First-principles data

Within rVV10, CsCl-type MgY is found to have a bulk modulus B of 42 GPa. In experiments on MgY (Pm-3m), the bulk modulus is 42 GPa (Voigt average from measured stiffnesses).
Within rVV10, chalcopyrite AgInS₂ in I-42d, #122 is found to have a V/N of 25.4 A^3/atom. When it is measured, the volume is 24.16 Å³/atom (diffraction).
Within MS2, spinel Cr₂O₄Zn is found to have a cell parameter a of 8.312 Å. Measurements on it find a = 8.328 Å (cubic spinel, 300 K, synchrotron X-ray powder diffraction).
Within AM05, CrB-type ScSi in Cmcm is found to have a formation energy per atom of -0.91 eV atom⁻¹.